{"formula": "α-magnesium sulfate", "experimental value": "formation enthalpy -1289 kJ/mol (powder, 298.15 K, HCl solution calorimetry by Ko and Daut)", "xc": "DFT-r2SCAN", "formation energy from the elements [eV atom⁻¹]": -2.12}
{"formula": "Sc₄InN₃", "sg": "P6₃/mmc", "xc": "DFT-r2SCAN", "formation energy from the elements [eV atom⁻¹]": -1.78}
{"formula": "Ni2AlO4", "sg": "Fd-3m", "xc": "r²SCAN+U", "formation energy from the elements [eV atom⁻¹]": -1.88}
{"formula": "Sc0.733Zr0.267Si", "sg": "Cmcm", "case": "random alloy", "xc": "DFT-r2SCAN", "formation energy from the elements [eV atom⁻¹]": -0.89}